{"compound": "3R-LaCuO2", "method": "PBEsol", "mean atomic volume [A^3/atom]": 17.7, "observed": "volume = 18.10 Å³/atom (diffraction)"}